DFT results

formula & symmetry & functional & cell volume per atom [Å^3/atom] & expt. \\
\hline
Nb$_2$Se & P4/nmm & r2SCAN+rVV10 & 19 & Nb2Se (C2/m): volume = 18.51 Å³/atom (diffraction) \\
Y3MnNi8 & R3m & DFT-r2SCAN & 14 & - \\
Hf$_4$BaN$_6$ & Cmcm & r2SCANh & 14 & - \\
neighborite (sodium magnesium trifluoride) & - & DFT-r2SCAN & 11 & volume = 11.25 Å³/atom (250 K, diffraction) \\
Ni$_2$ZrGe$_3$ & I4/mmm & DFT-r2SCAN & 15 & - \\
IrP$_3$O$_9$ & P-1 & DFT-HSE06 & 14 & - \\
Ga$_8$Zn$_{12}$Cd$_3$Ag$_8$CaS$_{32}$ & P1 & r2SCANh & 21 & - \\
TaCu$_2$RbTe$_4$ & Ama2 & DFT-r2SCAN & 32 & - \\